Computed values

Calculations on alpha-cristobalite SiO2 (P41212) with PBE yield an average volume per atom of 15 Å³ per atom. As measured, it has a volume of 14.36 Å³/atom (301 K, diffraction).
With PBE+D3(BJ), we obtain for TiSn2S6 (C2/m) an average volume per atom of 21 Å³ per atom.
With PET-OMat-S (machine-learned potential), we obtain for monoclinic Ge₃N₈SiSn₂ (Pm) an average volume per atom of 14 Å³ per atom.
With PBEsol, we obtain for rhombohedral Al₂PSb (R3m) an average volume per atom of 25 Å³ per atom.
Calculations on triclinic As₄Ge₃O₂Ti (P1) with PBE yield an average volume per atom of 23 Å³ per atom.
With PET-OMAD-S (machine-learned potential), we obtain for orthorhombic Si₃Sn (Pmma) an average volume per atom of 23 Å³ per atom.
With LDA, we obtain for trigonal BiI₆Sb (P312) an average volume per atom of 39 Å³ per atom.
With optB88-vdW, we obtain for germanium an average volume per atom of 24 Å³ per atom. Measurements on it find a volume of 22.64 Å³/atom (298 K, diffraction).
With PET-OMAD-S (machine-learned potential), we obtain for ZrSi2 (Cmcm) an average volume per atom of 16 Å³ per atom. Measurements on it find a volume of 16.79 Å³/atom (diffraction).
With r2SCAN, we obtain for monoclinic C₄GeSi₄Sn₇ (Cm) an average volume per atom of 19 Å³ per atom.
Calculations on trigonal LiS₄Ta₂ (P3̄m1) with PBE+D3(BJ) yield an average volume per atom of 17 Å³ per atom.
With LDA, we obtain for cubic As₃Ga₄P (P4̄3m) an average volume per atom of 22 Å³ per atom.
With SevenNet-l3i5 (machine-learned potential), we obtain for tetragonal CaNa₅P₃Sr (I4̄m2) an average volume per atom of 26 Å³ per atom.
Calculations on monoclinic silver carbonate with PET-OMat-S (machine-learned potential) yield an average volume per atom of 14 Å³ per atom. Experiment gives it a volume of 12.57 Å³/atom (diffraction).
Calculations on monoclinic titanium trisulfide (P2₁/m) with PET-MAD-S 1.6+D3(BJ) (machine-learned potential) yield an average volume per atom of 18 Å³ per atom. In the lab, it shows a volume of 18.12 Å³/atom (293 K, diffraction).
With PET-OMAD-S (machine-learned potential), we obtain for monoclinic GaInO₃ an average volume per atom of 12 Å³ per atom. Experiment gives GaInO3 (P63/mmc) a volume of 11.42 Å³/atom (diffraction).
With PBEsol, we obtain for orthorhombic As₂GaIn₃N₂ (Fmm2) an average volume per atom of 20 Å³ per atom.
With PBEsol, we obtain for Zr2Nb3SiCN3 (Cm) an average volume per atom of 13 Å³ per atom.
Calculations on cubic AlNi₂Ti (Fm3̄m) with PBE yield an average volume per atom of 13 Å³ per atom.
With rVV10, we obtain for tetragonal zinc iodide (P4₂/nmc) an average volume per atom of 36 Å³ per atom.
Calculations on aluminum antimonide with PBEsol yield an average volume per atom of 29 Å³ per atom. In the lab, AlSb (F-43m) shows a volume of 28.86 Å³/atom (diffraction).
Calculations on rhombohedral CoNi (R3̄m) with PET-OMat-S (machine-learned potential) yield an average volume per atom of 11 Å³ per atom.
Calculations on T′-neodymium cuprate (I4/mmm) with r2SCAN yield an average volume per atom of 13 Å³ per atom. In experiments on it, the volume is 13.53 Å³/atom (diffraction).
With r2SCAN, we obtain for rhombohedral Hg₂S₄SeZn₃ (R3m) an average volume per atom of 23 Å³ per atom.
With PBEsol, we obtain for orthorhombic Mo₂Nb (Fmmm) an average volume per atom of 16 Å³ per atom.
Calculations on cubic OS₃Yb₄ (Pm3̄m) with MACE-MPA-0 (machine-learned potential) yield an average volume per atom of 20 Å³ per atom.
Calculations on tetragonal AgAl₆Au (P4/mmm) with PBE yield an average volume per atom of 17 Å³ per atom.
Calculations on monoclinic As₃PSn₂Zn₂ (C2) with r2SCAN yield an average volume per atom of 25 Å³ per atom.
With PBEsol, we obtain for Cd4S3Se (Cm) an average volume per atom of 26 Å³ per atom.
With MACE-MPA-0 (machine-learned potential), we obtain for monoclinic GeN₄Si₂ (P2₁/m) an average volume per atom of 11 Å³ per atom.
Calculations on cubic CdTe₄Zn₃ (P4̄3m) with bond-order (force field) yield an average volume per atom of 29 Å³ per atom.
Calculations on tetragonal C₅TaZr₄ (I4/mmm) with PBEsol yield an average volume per atom of 12 Å³ per atom.